First-principles data

Ba2FePtO6 (space group Fm-3m) (-0.8% biaxial strain in the (110) plane) was studied in MACE-MPA-0 (machine-learned potential), where its E_strain equals 1.447 meV atom⁻¹ and its ⟨σ∥⟩ (tension positive) equals -2.181 GPa.

Within r2SCAN, NaAgBaCrV2O8 (space group No. 156) is found to have a density of 4.847 g/cm3, a mean nearest-neighbor separation of 1.904 angstrom, a lattice constant a of 5.577 angstrom, a c-axis length of 6.997 angstrom and a mean Cr-site bond distance (CN = 6) of 2.010 angstrom.

SnSi3O8 (space group C2) (+4.5% biaxial strain in the (001) plane, other dimensions held) was studied in PBEsol, where its one-third of the trace of the high-frequency dielectric tensor equals 2.396 and its long-wavelength index of refraction (isotropic average) equals 1.548.

YSc2GaN4 (space group No. 47) was studied in PET-OMat-S (machine-learned potential), where its Hill shear modulus equals 104.1 GPa, its VRH Young's modulus equals 261.3 GPa, its isotropic Poisson ratio (VRH) equals 0.255, its vL (polycrystal) equals 7.744 km s⁻¹, its polycrystalline shear wave velocity equals 4.441 km s⁻¹ and its θD^el equals 641.9 K.

Fe2Pt3Pd7 (space group C2/m) (on the lattice of Fe2Pt3Ni7) was studied in r2SCAN, where its compression modulus equals 501 GPa.

Within LDA, SrSiCl6 (space group No. 225) is found to have an effective mass of electrons of 0.43 m0.

PbCdS2 (space group P3m1) (at 2 GPa) was studied in PBEsol, where its average volume per atom equals 27.9 A^3/atom.

Zr3CrAl3Si2 (space group No. 189) was studied in r2SCAN, where its average volume per atom equals 17.0 A^3/atom.

Within PBEsol, Ca2Ag2PbSn3 (space group No. 8) (pressurized to 0.5 GPa) is found to have an average volume per atom of 24.6 A^3/atom.

Within TASK, ordered ZrS0.2Se1.8 (space group No. 156) (pressurized to 1.5 GPa) is found to have a computed bandgap of 0.92 eV.

Within GW (G₀W₀@HSE06), Ag3PS4 (space group No. 121) (biaxial ε∥ = -2%, (001) plane) is found to have a computed Eg^dir of 2.762 eV. As measured, unstrained Ag3PS4 (Pmn21) has a band gap of 2.43 eV (powder, diffuse reflectance).

Within LDA, FePd6Sb (space group No. 123) (biaxial ε∥ = +1.5%, (001) plane) is found to have a magnetization M of 0.55 μB/atom.

Within MACE-MPA-0 (machine-learned potential), In6GaP2Sb5 (space group No. 160) (remark: without LO-TO splitting) is found to have a highest optical phonon frequency at Γ of 297 cm⁻¹.

SrGeF6 (space group No. 166) was studied in r2SCAN, where its compression modulus equals 67 GPa.

Within PBEsol, ZrTiPd2 (space group P4/mmm) (-1.5% biaxial strain in the (001) plane) is found to have a DOS near EF (about ±0.2 eV) of 1.013 states/eV per atom, an average vF of 3.484 10⁵ m/s, an E_strain of 2.864 meV atom⁻¹ and a ⟨σ∥⟩ (tension positive) of -1.408 GPa.

SrIrRu (space group No. 74) was studied in AM05 (remark: doubtful: it includes the strain energy of another functional's geometry), where its ΔEf equals 0.16 eV/atom.

SrSnZr2O6 (space group No. 146) (pressurized to 8 GPa) was studied in HSE06, where its computed Eg^dir equals 3.955 eV.

Within PBEsol, Cu2ZnGeS2Te2 (space group No. 5) is found to have a Hill shear modulus of 29.20 GPa, a VRH Young's modulus of 76.69 GPa, an isotropic Poisson ratio (VRH) of 0.313, a vL (polycrystal) of 4.415 km s⁻¹, a polycrystalline shear wave velocity of 2.303 km s⁻¹ and a θD^el of 273.6 K.

Within LDA, TiBi2FeO6 (space group No. 148) is found to have a magnetization M of 0.40 μB/atom.

Within SG4, Sc3Cu2Hg (space group No. 123) is found to have a compression modulus of 94 GPa.

Within HSE06, Zn2HgP6F6 (space group No. 12) is found to have a computed Eg^dir of 1.826 eV.

Within PET-MAD-S 1.6 (machine-learned potential), ordered Hf0.25Ti0.25Zr0.5TaGe (space group No. 99) (-1% uniaxial strain parallel to [100]) is found to have an E_strain of -0.099 meV atom⁻¹ and an axial stress under uniaxial loading (tensile positive) of 0.185 GPa.

Within PET-OMat-S (machine-learned potential), Ti3WAl2 (space group P4/mmm) is found to have an average volume per atom of 16.3 A^3/atom.

Within r2SCAN, ordered Sn0.625Ge0.375O (space group No. 107) (in the Pb5Ge3O8 lattice) is found to have a hole conductivity effective mass (directional harmonic mean) of 1.287 m0 and a median photon energy hν for optical transitions of 5.016 eV.